{"compound": "ScGaN2", "space_group": "Pmc21", "method": "DFT-HSE06", "HSE06 lattice thermal conductivity in the a direction at 300 K from the phonon BTE [W/m·K]": 50.46, "lattice thermal conductivity along the b axis at 300 K from the Boltzmann transport equation with HSE06 [W/m·K]": 37.05, "κ_L,c (300 K, BTE, HSE06) [W/m·K]": 49.89, "MFP below which phonons contribute 50% of κ_lat at 300 K (HSE06, BTE) [nm]": 109.8, "average lattice thermal conductivity without isotope scattering at 300 K from the Boltzmann transport equation using HSE06 [W/m·K]": 46.81, "four-phonon scattering fraction for heat-carrying phonons at 300 K (BTE, HSE06) [%]": 3.1}
{"compound": "RhNiTeO6", "space_group": "P42nm", "method": "DFT-HSE06", "remark": "without scattering by spins", "HSE06 lattice thermal conductivity in the a direction at 300 K from the phonon BTE [W/m·K]": 26.79, "lattice thermal conductivity along the b axis at 300 K from the Boltzmann transport equation with HSE06 [W/m·K]": 26.79, "κ_L,c (300 K, BTE, HSE06) [W/m·K]": 37.51, "average lattice thermal conductivity without isotope scattering at 300 K from the Boltzmann transport equation using HSE06 [W/m·K]": 31.31, "largest principal value of the lattice thermal conductivity tensor at 300 K (HSE06, phonon BTE) [W/m·K]": 37.51}
{"compound": "CuTmO2", "space_group": "R-3m", "method": "DFT-HSE06", "HSE06 lattice thermal conductivity in the a direction at 300 K from the phonon BTE [W/m·K]": 22.54, "lattice thermal conductivity along the b axis at 300 K from the Boltzmann transport equation with HSE06 [W/m·K]": 22.54, "κ_L,c (300 K, BTE, HSE06) [W/m·K]": 33.96, "MFP below which phonons contribute 50% of κ_lat at 300 K (HSE06, BTE) [nm]": 197.4, "average lattice thermal conductivity without isotope scattering at 300 K from the Boltzmann transport equation using HSE06 [W/m·K]": 26.69, "four-phonon scattering fraction for heat-carrying phonons at 300 K (BTE, HSE06) [%]": 9.0}
{"compound": "ilmenite-type ZnGeO3", "space_group": "R-3", "method": "DFT-HSE06", "HSE06 lattice thermal conductivity in the a direction at 300 K from the phonon BTE [W/m·K]": 10.04, "lattice thermal conductivity along the b axis at 300 K from the Boltzmann transport equation with HSE06 [W/m·K]": 10.04, "κ_L,c (300 K, BTE, HSE06) [W/m·K]": 6.23, "MFP below which phonons contribute 50% of κ_lat at 300 K (HSE06, BTE) [nm]": 36.1, "average lattice thermal conductivity without isotope scattering at 300 K from the Boltzmann transport equation using HSE06 [W/m·K]": 8.91, "four-phonon scattering fraction for heat-carrying phonons at 300 K (BTE, HSE06) [%]": 11.5}
{"compound": "zircon-type ScAsO4", "method": "DFT-HSE06", "HSE06 lattice thermal conductivity in the a direction at 300 K from the phonon BTE [W/m·K]": 8.19, "lattice thermal conductivity along the b axis at 300 K from the Boltzmann transport equation with HSE06 [W/m·K]": 8.19, "κ_L,c (300 K, BTE, HSE06) [W/m·K]": 9.93, "MFP below which phonons contribute 50% of κ_lat at 300 K (HSE06, BTE) [nm]": 21.8, "average lattice thermal conductivity without isotope scattering at 300 K from the Boltzmann transport equation using HSE06 [W/m·K]": 8.78, "four-phonon scattering fraction for heat-carrying phonons at 300 K (BTE, HSE06) [%]": 7.0}
{"compound": "alpha-MnO2", "method": "DFT-HSE06", "remark": "without scattering by spins", "HSE06 lattice thermal conductivity in the a direction at 300 K from the phonon BTE [W/m·K]": 37.36, "lattice thermal conductivity along the b axis at 300 K from the Boltzmann transport equation with HSE06 [W/m·K]": 37.36, "κ_L,c (300 K, BTE, HSE06) [W/m·K]": 108.29, "average lattice thermal conductivity without isotope scattering at 300 K from the Boltzmann transport equation using HSE06 [W/m·K]": 61.08, "largest principal value of the lattice thermal conductivity tensor at 300 K (HSE06, phonon BTE) [W/m·K]": 108.29, "experiment": "thermal conductivity = 0.65 W/(m K) (α, 300 K, n-type, hydrothermally synthesized sample)"}
{"compound": "β-LaSc3B4O12", "method": "DFT-HSE06", "HSE06 lattice thermal conductivity in the a direction at 300 K from the phonon BTE [W/m·K]": 3.41, "lattice thermal conductivity along the b axis at 300 K from the Boltzmann transport equation with HSE06 [W/m·K]": 3.41, "κ_L,c (300 K, BTE, HSE06) [W/m·K]": 3.23, "MFP below which phonons contribute 50% of κ_lat at 300 K (HSE06, BTE) [nm]": 6.8, "average lattice thermal conductivity without isotope scattering at 300 K from the Boltzmann transport equation using HSE06 [W/m·K]": 3.40, "four-phonon scattering fraction for heat-carrying phonons at 300 K (BTE, HSE06) [%]": 22.5, "experiment": "LaSc3B4O12 (monoclinic, C2/c): thermal conductivity = 3.2 W/(m K) (single crystal, 300 K, undoped); LaSc3B4O12 (phase not stated): thermal conductivity = 3.52 W/(m K) (undoped host)"}
{"compound": "Be2MgSe3", "space_group": "Cc", "method": "DFT-HSE06", "HSE06 lattice thermal conductivity in the a direction at 300 K from the phonon BTE [W/m·K]": 20.29, "lattice thermal conductivity along the b axis at 300 K from the Boltzmann transport equation with HSE06 [W/m·K]": 19.39, "κ_L,c (300 K, BTE, HSE06) [W/m·K]": 19.40, "MFP below which phonons contribute 50% of κ_lat at 300 K (HSE06, BTE) [nm]": 161.9, "average lattice thermal conductivity without isotope scattering at 300 K from the Boltzmann transport equation using HSE06 [W/m·K]": 21.87, "four-phonon scattering fraction for heat-carrying phonons at 300 K (BTE, HSE06) [%]": 7.0}
{"compound": "SrBaO2", "space_group": "R-3m", "method": "DFT-HSE06", "HSE06 lattice thermal conductivity in the a direction at 300 K from the phonon BTE [W/m·K]": 3.65, "lattice thermal conductivity along the b axis at 300 K from the Boltzmann transport equation with HSE06 [W/m·K]": 3.65, "κ_L,c (300 K, BTE, HSE06) [W/m·K]": 3.60, "MFP below which phonons contribute 50% of κ_lat at 300 K (HSE06, BTE) [nm]": 10.5, "average lattice thermal conductivity without isotope scattering at 300 K from the Boltzmann transport equation using HSE06 [W/m·K]": 3.64, "four-phonon scattering fraction for heat-carrying phonons at 300 K (BTE, HSE06) [%]": 13.6}
{"compound": "ZnCu2SiSe2S2", "space_group": "C2", "method": "DFT-HSE06", "HSE06 lattice thermal conductivity in the a direction at 300 K from the phonon BTE [W/m·K]": 4.96, "lattice thermal conductivity along the b axis at 300 K from the Boltzmann transport equation with HSE06 [W/m·K]": 4.85, "κ_L,c (300 K, BTE, HSE06) [W/m·K]": 5.06, "MFP below which phonons contribute 50% of κ_lat at 300 K (HSE06, BTE) [nm]": 142.9, "average lattice thermal conductivity without isotope scattering at 300 K from the Boltzmann transport equation using HSE06 [W/m·K]": 4.95, "four-phonon scattering fraction for heat-carrying phonons at 300 K (BTE, HSE06) [%]": 12.8}
{"compound": "Al2Ca3P4", "space_group": "C2/c", "method": "DFT-HSE06", "HSE06 lattice thermal conductivity in the a direction at 300 K from the phonon BTE [W/m·K]": 2.70, "lattice thermal conductivity along the b axis at 300 K from the Boltzmann transport equation with HSE06 [W/m·K]": 2.69, "κ_L,c (300 K, BTE, HSE06) [W/m·K]": 2.21, "MFP below which phonons contribute 50% of κ_lat at 300 K (HSE06, BTE) [nm]": 23.9, "average lattice thermal conductivity without isotope scattering at 300 K from the Boltzmann transport equation using HSE06 [W/m·K]": 2.54, "four-phonon scattering fraction for heat-carrying phonons at 300 K (BTE, HSE06) [%]": 14.9}
{"compound": "Zn4MgSe5", "space_group": "P3m1", "method": "DFT-HSE06", "HSE06 lattice thermal conductivity in the a direction at 300 K from the phonon BTE [W/m·K]": 13.47, "lattice thermal conductivity along the b axis at 300 K from the Boltzmann transport equation with HSE06 [W/m·K]": 13.47, "κ_L,c (300 K, BTE, HSE06) [W/m·K]": 8.60, "MFP below which phonons contribute 50% of κ_lat at 300 K (HSE06, BTE) [nm]": 78.9, "average lattice thermal conductivity without isotope scattering at 300 K from the Boltzmann transport equation using HSE06 [W/m·K]": 12.55, "four-phonon scattering fraction for heat-carrying phonons at 300 K (BTE, HSE06) [%]": 14.5}
{"compound": "Zn2BaO3", "space_group": "Immm", "method": "DFT-HSE06", "HSE06 lattice thermal conductivity in the a direction at 300 K from the phonon BTE [W/m·K]": 4.08, "lattice thermal conductivity along the b axis at 300 K from the Boltzmann transport equation with HSE06 [W/m·K]": 3.70, "κ_L,c (300 K, BTE, HSE06) [W/m·K]": 3.76, "MFP below which phonons contribute 50% of κ_lat at 300 K (HSE06, BTE) [nm]": 18.6, "average lattice thermal conductivity without isotope scattering at 300 K from the Boltzmann transport equation using HSE06 [W/m·K]": 3.87, "four-phonon scattering fraction for heat-carrying phonons at 300 K (BTE, HSE06) [%]": 9.0}
{"compound": "Li2MnVP2O8F2", "space_group": "P-1", "method": "DFT-HSE06", "remark": "without scattering by spins", "HSE06 lattice thermal conductivity in the a direction at 300 K from the phonon BTE [W/m·K]": 2.29, "lattice thermal conductivity along the b axis at 300 K from the Boltzmann transport equation with HSE06 [W/m·K]": 3.49, "κ_L,c (300 K, BTE, HSE06) [W/m·K]": 2.69, "average lattice thermal conductivity without isotope scattering at 300 K from the Boltzmann transport equation using HSE06 [W/m·K]": 2.65, "largest principal value of the lattice thermal conductivity tensor at 300 K (HSE06, phonon BTE) [W/m·K]": 3.57}
{"compound": "Ba4PdO6", "space_group": "R-3c", "method": "DFT-HSE06", "HSE06 lattice thermal conductivity in the a direction at 300 K from the phonon BTE [W/m·K]": 2.48, "lattice thermal conductivity along the b axis at 300 K from the Boltzmann transport equation with HSE06 [W/m·K]": 2.48, "κ_L,c (300 K, BTE, HSE06) [W/m·K]": 3.08, "MFP below which phonons contribute 50% of κ_lat at 300 K (HSE06, BTE) [nm]": 17.1, "average lattice thermal conductivity without isotope scattering at 300 K from the Boltzmann transport equation using HSE06 [W/m·K]": 2.69, "four-phonon scattering fraction for heat-carrying phonons at 300 K (BTE, HSE06) [%]": 5.9}
{"compound": "RuLaCa2O6", "space_group": "Pc", "method": "DFT-HSE06", "remark": "without scattering by spins", "HSE06 lattice thermal conductivity in the a direction at 300 K from the phonon BTE [W/m·K]": 1.98, "lattice thermal conductivity along the b axis at 300 K from the Boltzmann transport equation with HSE06 [W/m·K]": 1.98, "κ_L,c (300 K, BTE, HSE06) [W/m·K]": 2.04, "average lattice thermal conductivity without isotope scattering at 300 K from the Boltzmann transport equation using HSE06 [W/m·K]": 1.99, "largest principal value of the lattice thermal conductivity tensor at 300 K (HSE06, phonon BTE) [W/m·K]": 2.04}
{"compound": "alpha-PbO2-type GeO2", "method": "DFT-HSE06", "HSE06 lattice thermal conductivity in the a direction at 300 K from the phonon BTE [W/m·K]": 29.40, "lattice thermal conductivity along the b axis at 300 K from the Boltzmann transport equation with HSE06 [W/m·K]": 24.73, "κ_L,c (300 K, BTE, HSE06) [W/m·K]": 30.65, "MFP below which phonons contribute 50% of κ_lat at 300 K (HSE06, BTE) [nm]": 73.4, "average lattice thermal conductivity without isotope scattering at 300 K from the Boltzmann transport equation using HSE06 [W/m·K]": 29.33, "four-phonon scattering fraction for heat-carrying phonons at 300 K (BTE, HSE06) [%]": 1.7, "experiment": "GeO2 (P42/mnm): thermal conductivity = 52.9 W/(m K) (film, 1100 nm, along c, 300 K, time-domain thermoreflectance)"}
{"compound": "SrCaMnO4", "space_group": "I4mm", "method": "DFT-HSE06", "remark": "without scattering by spins", "HSE06 lattice thermal conductivity in the a direction at 300 K from the phonon BTE [W/m·K]": 5.73, "lattice thermal conductivity along the b axis at 300 K from the Boltzmann transport equation with HSE06 [W/m·K]": 5.73, "κ_L,c (300 K, BTE, HSE06) [W/m·K]": 3.26, "average lattice thermal conductivity without isotope scattering at 300 K from the Boltzmann transport equation using HSE06 [W/m·K]": 4.92, "largest principal value of the lattice thermal conductivity tensor at 300 K (HSE06, phonon BTE) [W/m·K]": 5.73}
{"compound": "SnCu3P7", "space_group": "P21/m", "method": "DFT-HSE06", "HSE06 lattice thermal conductivity in the a direction at 300 K from the phonon BTE [W/m·K]": 2.99, "lattice thermal conductivity along the b axis at 300 K from the Boltzmann transport equation with HSE06 [W/m·K]": 2.88, "κ_L,c (300 K, BTE, HSE06) [W/m·K]": 3.09, "MFP below which phonons contribute 50% of κ_lat at 300 K (HSE06, BTE) [nm]": 48.7, "average lattice thermal conductivity without isotope scattering at 300 K from the Boltzmann transport equation using HSE06 [W/m·K]": 3.17, "four-phonon scattering fraction for heat-carrying phonons at 300 K (BTE, HSE06) [%]": 10.1}
{"compound": "Mg6SeS5", "space_group": "C2/m", "method": "DFT-HSE06", "HSE06 lattice thermal conductivity in the a direction at 300 K from the phonon BTE [W/m·K]": 6.02, "lattice thermal conductivity along the b axis at 300 K from the Boltzmann transport equation with HSE06 [W/m·K]": 5.66, "κ_L,c (300 K, BTE, HSE06) [W/m·K]": 6.07, "MFP below which phonons contribute 50% of κ_lat at 300 K (HSE06, BTE) [nm]": 38.2, "average lattice thermal conductivity without isotope scattering at 300 K from the Boltzmann transport equation using HSE06 [W/m·K]": 5.91, "four-phonon scattering fraction for heat-carrying phonons at 300 K (BTE, HSE06) [%]": 10.4}
{"compound": "Te2O5", "space_group": "P21", "method": "DFT-HSE06", "HSE06 lattice thermal conductivity in the a direction at 300 K from the phonon BTE [W/m·K]": 6.91, "lattice thermal conductivity along the b axis at 300 K from the Boltzmann transport equation with HSE06 [W/m·K]": 8.57, "κ_L,c (300 K, BTE, HSE06) [W/m·K]": 3.30, "MFP below which phonons contribute 50% of κ_lat at 300 K (HSE06, BTE) [nm]": 41.2, "average lattice thermal conductivity without isotope scattering at 300 K from the Boltzmann transport equation using HSE06 [W/m·K]": 6.20, "four-phonon scattering fraction for heat-carrying phonons at 300 K (BTE, HSE06) [%]": 10.4}
{"compound": "SnMgBi2O6", "space_group": "R3", "method": "DFT-HSE06", "HSE06 lattice thermal conductivity in the a direction at 300 K from the phonon BTE [W/m·K]": 3.74, "lattice thermal conductivity along the b axis at 300 K from the Boltzmann transport equation with HSE06 [W/m·K]": 3.74, "κ_L,c (300 K, BTE, HSE06) [W/m·K]": 3.81, "MFP below which phonons contribute 50% of κ_lat at 300 K (HSE06, BTE) [nm]": 51.0, "average lattice thermal conductivity without isotope scattering at 300 K from the Boltzmann transport equation using HSE06 [W/m·K]": 3.77, "four-phonon scattering fraction for heat-carrying phonons at 300 K (BTE, HSE06) [%]": 11.6}
{"compound": "MgAg2GeTe4", "space_group": "I-42m", "method": "DFT-HSE06", "HSE06 lattice thermal conductivity in the a direction at 300 K from the phonon BTE [W/m·K]": 1.48, "lattice thermal conductivity along the b axis at 300 K from the Boltzmann transport equation with HSE06 [W/m·K]": 1.48, "κ_L,c (300 K, BTE, HSE06) [W/m·K]": 1.12, "MFP below which phonons contribute 50% of κ_lat at 300 K (HSE06, BTE) [nm]": 42.0, "average lattice thermal conductivity without isotope scattering at 300 K from the Boltzmann transport equation using HSE06 [W/m·K]": 1.38, "four-phonon scattering fraction for heat-carrying phonons at 300 K (BTE, HSE06) [%]": 23.0}
{"compound": "Ta2NiMg2O8", "space_group": "C2/c", "method": "DFT-HSE06", "remark": "without scattering by spins", "HSE06 lattice thermal conductivity in the a direction at 300 K from the phonon BTE [W/m·K]": 4.23, "lattice thermal conductivity along the b axis at 300 K from the Boltzmann transport equation with HSE06 [W/m·K]": 4.48, "κ_L,c (300 K, BTE, HSE06) [W/m·K]": 5.84, "average lattice thermal conductivity without isotope scattering at 300 K from the Boltzmann transport equation using HSE06 [W/m·K]": 4.87, "largest principal value of the lattice thermal conductivity tensor at 300 K (HSE06, phonon BTE) [W/m·K]": 5.92}
{"compound": "GaCuSeS", "space_group": "I212121", "method": "DFT-HSE06", "HSE06 lattice thermal conductivity in the a direction at 300 K from the phonon BTE [W/m·K]": 6.32, "lattice thermal conductivity along the b axis at 300 K from the Boltzmann transport equation with HSE06 [W/m·K]": 6.68, "κ_L,c (300 K, BTE, HSE06) [W/m·K]": 6.81, "MFP below which phonons contribute 50% of κ_lat at 300 K (HSE06, BTE) [nm]": 154.8, "average lattice thermal conductivity without isotope scattering at 300 K from the Boltzmann transport equation using HSE06 [W/m·K]": 6.65, "four-phonon scattering fraction for heat-carrying phonons at 300 K (BTE, HSE06) [%]": 12.3}
{"compound": "CdZn4Te5", "space_group": "P3m1", "method": "DFT-HSE06", "HSE06 lattice thermal conductivity in the a direction at 300 K from the phonon BTE [W/m·K]": 7.67, "lattice thermal conductivity along the b axis at 300 K from the Boltzmann transport equation with HSE06 [W/m·K]": 7.67, "κ_L,c (300 K, BTE, HSE06) [W/m·K]": 4.66, "MFP below which phonons contribute 50% of κ_lat at 300 K (HSE06, BTE) [nm]": 153.7, "average lattice thermal conductivity without isotope scattering at 300 K from the Boltzmann transport equation using HSE06 [W/m·K]": 6.87, "four-phonon scattering fraction for heat-carrying phonons at 300 K (BTE, HSE06) [%]": 18.0}
{"compound": "GaAl3N4", "space_group": "Pm", "method": "DFT-HSE06", "HSE06 lattice thermal conductivity in the a direction at 300 K from the phonon BTE [W/m·K]": 121.98, "lattice thermal conductivity along the b axis at 300 K from the Boltzmann transport equation with HSE06 [W/m·K]": 175.93, "κ_L,c (300 K, BTE, HSE06) [W/m·K]": 130.21, "MFP below which phonons contribute 50% of κ_lat at 300 K (HSE06, BTE) [nm]": 511.0, "average lattice thermal conductivity without isotope scattering at 300 K from the Boltzmann transport equation using HSE06 [W/m·K]": 148.23, "four-phonon scattering fraction for heat-carrying phonons at 300 K (BTE, HSE06) [%]": 1.8}
{"compound": "CdGa4Sb4Se", "space_group": "R3m", "method": "DFT-HSE06", "HSE06 lattice thermal conductivity in the a direction at 300 K from the phonon BTE [W/m·K]": 13.09, "lattice thermal conductivity along the b axis at 300 K from the Boltzmann transport equation with HSE06 [W/m·K]": 13.09, "κ_L,c (300 K, BTE, HSE06) [W/m·K]": 8.12, "MFP below which phonons contribute 50% of κ_lat at 300 K (HSE06, BTE) [nm]": 154.9, "average lattice thermal conductivity without isotope scattering at 300 K from the Boltzmann transport equation using HSE06 [W/m·K]": 11.65, "four-phonon scattering fraction for heat-carrying phonons at 300 K (BTE, HSE06) [%]": 17.0}
{"compound": "CrLa2O6", "space_group": "C2/c", "method": "DFT-HSE06", "HSE06 lattice thermal conductivity in the a direction at 300 K from the phonon BTE [W/m·K]": 1.22, "lattice thermal conductivity along the b axis at 300 K from the Boltzmann transport equation with HSE06 [W/m·K]": 2.18, "κ_L,c (300 K, BTE, HSE06) [W/m·K]": 2.30, "MFP below which phonons contribute 50% of κ_lat at 300 K (HSE06, BTE) [nm]": 6.9, "average lattice thermal conductivity without isotope scattering at 300 K from the Boltzmann transport equation using HSE06 [W/m·K]": 1.88, "four-phonon scattering fraction for heat-carrying phonons at 300 K (BTE, HSE06) [%]": 19.8}
{"compound": "CoSnB2O6", "space_group": "R-3", "method": "DFT-HSE06", "remark": "without scattering by spins", "HSE06 lattice thermal conductivity in the a direction at 300 K from the phonon BTE [W/m·K]": 14.79, "lattice thermal conductivity along the b axis at 300 K from the Boltzmann transport equation with HSE06 [W/m·K]": 14.79, "κ_L,c (300 K, BTE, HSE06) [W/m·K]": 10.84, "average lattice thermal conductivity without isotope scattering at 300 K from the Boltzmann transport equation using HSE06 [W/m·K]": 13.89, "largest principal value of the lattice thermal conductivity tensor at 300 K (HSE06, phonon BTE) [W/m·K]": 14.79}
{"compound": "SrMo2O16P4", "space_group": "P21/c", "method": "DFT-HSE06", "remark": "without scattering by spins", "HSE06 lattice thermal conductivity in the a direction at 300 K from the phonon BTE [W/m·K]": 1.83, "lattice thermal conductivity along the b axis at 300 K from the Boltzmann transport equation with HSE06 [W/m·K]": 1.90, "κ_L,c (300 K, BTE, HSE06) [W/m·K]": 1.93, "average lattice thermal conductivity without isotope scattering at 300 K from the Boltzmann transport equation using HSE06 [W/m·K]": 1.88, "largest principal value of the lattice thermal conductivity tensor at 300 K (HSE06, phonon BTE) [W/m·K]": 1.93}
{"compound": "Be2La2O5", "space_group": "C2/c", "method": "DFT-HSE06", "HSE06 lattice thermal conductivity in the a direction at 300 K from the phonon BTE [W/m·K]": 2.39, "lattice thermal conductivity along the b axis at 300 K from the Boltzmann transport equation with HSE06 [W/m·K]": 2.13, "κ_L,c (300 K, BTE, HSE06) [W/m·K]": 2.28, "MFP below which phonons contribute 50% of κ_lat at 300 K (HSE06, BTE) [nm]": 1.8, "average lattice thermal conductivity without isotope scattering at 300 K from the Boltzmann transport equation using HSE06 [W/m·K]": 2.27, "four-phonon scattering fraction for heat-carrying phonons at 300 K (BTE, HSE06) [%]": 21.2, "experiment": "thermal conductivity = 0.047 W/(cm K) (monoclinic, single crystal)"}